{"compound": "GaIr4Mn3", "space_group": "Pmmm, No. 47", "system": "biaxial ε_∥ = -0.8%, (001) plane", "method": "PBEsol", "remark": "doubtful", "volume [Å³/atom]": 13}
{"compound": "WCu6Al5", "space_group": "Cmmm", "method": "r²SCAN+rVV10+SOC", "volume [Å³/atom]": 13}
{"compound": "Nb2WGe2Si4", "space_group": "C2/m, No. 12", "system": "+2% [001] uniaxial strain", "method": "r2SCAN", "volume [Å³/atom]": 15}
{"compound": "MoNbSi2C4", "space_group": "P3m1, No. 156", "system": "P3m1 ordering, 20% unlike pairs", "method": "PET-OMat-S (machine-learned potential)", "volume [Å³/atom]": 12}
{"compound": "Rb2LaSbTe3S", "space_group": "Pm", "method": "r2SCAN", "volume [Å³/atom]": 38}
{"compound": "TaSr2NO3", "space_group": "Immm, No. 71", "method": "PBEsol", "volume [Å³/atom]": 14}
{"compound": "RhTa", "space_group": "Pmma, No. 51", "method": "HSE06", "volume [Å³/atom]": 16}
{"compound": "PdCaGe", "space_group": "P21/c, No. 14", "method": "HSE12s", "volume [Å³/atom]": 21}
{"compound": "Mo3TaSe4Te4", "space_group": "Pm", "method": "r²SCAN+rVV10", "volume [Å³/atom]": 24}
{"compound": "NbS", "space_group": "P-6m2", "lab value": "volume 15.55 Å³/atom (diffraction)", "method": "PBEsol", "volume [Å³/atom]": 15}
{"compound": "Si3C2Ge", "space_group": "Cm, No. 8", "system": "biaxial ε_∥ = -1.5%, (001) plane", "method": "SevenNet-l3i5 (machine-learned potential)", "volume [Å³/atom]": 13}
{"compound": "Ge3SeTe2", "space_group": "Pmmn, No. 59", "system": "-2.4% [100] uniaxial strain", "method": "r2SCAN", "volume [Å³/atom]": 25}
{"compound": "Al4GaSb2As3", "space_group": "I-4m2, No. 119", "method": "r²SCAN+D3(BJ)", "volume [Å³/atom]": 25}
{"compound": "Co4Fe3Si2", "space_group": "P-3m1, No. 164", "method": "HSE06", "remark": "doubtful", "volume [Å³/atom]": 11}
{"compound": "TaSnSe2", "space_group": "P63/mmc", "method": "rev-vdW-DF2", "volume [Å³/atom]": 24}
{"compound": "beta-NaFeO2-type magnesium silicon nitride", "system": "at 2 GPa", "method": "HSE06", "volume [Å³/atom]": 10}
{"compound": "Ag3Ir2Sc3", "space_group": "P-62m, No. 189", "method": "r2SCAN", "volume [Å³/atom]": 18}
{"compound": "ScFeLa2Se6", "space_group": "Fm-3m, No. 225", "method": "MACE-MPA-0 (machine-learned potential)", "volume [Å³/atom]": 24}
{"compound": "Sn3V2S6Se4", "space_group": "P3m1, No. 156", "method": "rev-vdW-DF2", "volume [Å³/atom]": 22}
{"compound": "VTiS3Se", "space_group": "Pm, No. 6", "method": "rVV10", "volume [Å³/atom]": 19}
{"compound": "chalcopyrite silver thiogallate", "system": "+3% [100] uniaxial strain", "lab value": "unstrained AgGaS2 (I-42d): volume 21.30 Å³/atom (diffraction)", "method": "SOGGA11", "volume [Å³/atom]": 23}
{"compound": "InSe (indium monoselenide)", "space_group": "C2/m, No. 12", "system": "biaxial ε_∥ = -1%, (100) plane", "method": "HSE06+D3", "volume [Å³/atom]": 28}
{"compound": "Pt2Si3", "space_group": "P63/mmc, No. 194", "system": "at 4 GPa", "method": "LDA", "volume [Å³/atom]": 15}
{"compound": "GeF4 (germanium tetrafluoride)", "space_group": "C2/c, No. 15", "lab value": "GeF4 (I-43m): volume 16.50 Å³/atom (diffraction)", "method": "LDA", "volume [Å³/atom]": 12}
{"compound": "GaNa2I3", "space_group": "C2/m, No. 12", "system": "C2/m configuration", "method": "PBEsol", "volume [Å³/atom]": 33}
{"compound": "Li4NCl", "space_group": "R-3m, No. 166", "method": "PBEsol", "volume [Å³/atom]": 12}
{"compound": "CrTiP", "space_group": "P-62m, No. 189", "system": "biaxial ε_∥ = +1.6%, (0001) plane", "lab value": "unstrained CrTiP (P-62m): volume 12.96 Å³/atom (diffraction)", "method": "MS-B86bl", "volume [Å³/atom]": 13}
{"compound": "C2H10N2O5", "space_group": "P21212", "system": "at 8 GPa", "lab value": "C2H10N2O5 (P21212) at ambient pressure: volume 8.27 Å³/atom (diffraction)", "method": "rVV10", "volume [Å³/atom]": 7}
{"compound": "AlCr2N", "space_group": "P63/mmc, No. 194", "method": "HSEsol", "volume [Å³/atom]": 12}
{"compound": "Sr2Cu2BiSb", "space_group": "P-4m2", "method": "SevenNet-0 (machine-learned potential)", "volume [Å³/atom]": 28}
{"compound": "ZnPb2Sn3Te5Se", "space_group": "Cm", "method": "PBEsol", "volume [Å³/atom]": 31}
{"compound": "SnZnAsP", "space_group": "I212121, No. 24", "method": "r2SCAN", "volume [Å³/atom]": 24}